Computed values

Within MACE-MPA-0 (machine-learned potential), a neutral Al vacancy in In3Al2AsSb4 in C2 (30-atom cell, from the pure elements) is found to have a defect formation energy of 1.4 eV.
a H$_3$Na$_2$Rb(010) slab in Immm, no. 71 (9.5 Å film) was studied in SOGGA (remark: doubtful: it includes the strain energy of another functional's geometry), where its surface energy equals 0.2 J/m2.
Within r2SCAN meta-GGA, α-Si$_3$Ta$_5$ is found to have a lattice constant a of 6.527 Å and a lattice constant c of 11.86 Å. In experiments on Si3Ta5 (I4/mcm), a = 6.516, c = 11.873 Å (experimental value quoted from Jiang and Junru 1988).
Within DFT (PBEsol), the (010) surface of CdGePAs in Cc (8.2 Å film) is found to have an electron affinity of 4.5 eV.
Ag$_2$MgS$_4$Si in Fmm2, no. 42 was studied in HSE06 hybrid DFT, where its calculated band gap equals 2.7 eV.
Within HSE06 hybrid DFT, C$_2$GeSi in Ama2, no. 40 is found to have a calculated band gap of 0.0 eV.
A Sn dopant on a Ge site in lithium niobate-type GeO$_3$Zn (1 in 8) was studied in r2SCAN0, where its calculated widest gap near the Fermi level equals 4.741 eV and its calculated gap between filled and empty levels equals 4.741 eV.
a BaCa$_4$Zn(110) slab in P4/mmm, no. 123 (8.1 Å film) was studied in DFT-LDA (remark: doubtful: it includes the strain energy of another functional's geometry), where its surface energy equals 0.5 J/m2.
Within r2SCAN meta-GGA, CoNi$_3$ in P-6m2, no. 187 is found to have a net moment of 1.0 μB/atom. Measurements on Co0.25Ni0.75 (alloy, fcc, Fm-3m) find a saturation moment per atom of 0.876 μB (298 K).
a CoH$_6$LiNa$_2$(110) slab in Fm-3m, no. 225 (7.4 Å film) was studied in r2SCAN meta-GGA, where its ionization energy equals 4.7 eV.
Within r2SCAN meta-GGA, Ti2NbCo6Pt3 in Pm is found to have a lattice constant a of 5.231 Å, a lattice constant b of 3.698 Å and a lattice constant c of 8.248 Å.
Within DFT-LDA, AlI$_4$Na in I-4, no. 82 (remark: doubtful: it includes the strain energy of another functional's geometry) is found to have an energy of formation of -1.2 eV/atom.
FMoO$_4$Sc in C2/m, no. 12 was studied in PET-OMAD-S (machine-learned potential), where its lowest optical phonon at the zone centre (negative if imaginary) equals 39.39 cm⁻¹.
Within PET-MAD-S 1.6+D3(BJ) (machine-learned potential), a Ta dopant on a Zr site (next to 6 Se) in S$_2$Se$_4$TiZr$_2$ in P3m1, no. 156 (1 in 8) is found to have a substitution energy of 1.8 eV.
Within PET-OMat-S (machine-learned potential), Al$_4$MnPd$_2$ in C2/m, no. 12 is found to have a volume of 15 Å³/atom.
A Pt dopant on a Pd site (next to 10 Pd and 2 Te) in Pd$_7$Te in Fm-3m, no. 225 (14.3% Pt) was studied in rMS-RPBEl, where its density of states within about 0.4 eV of the Fermi level equals 1.167 states/eV per atom.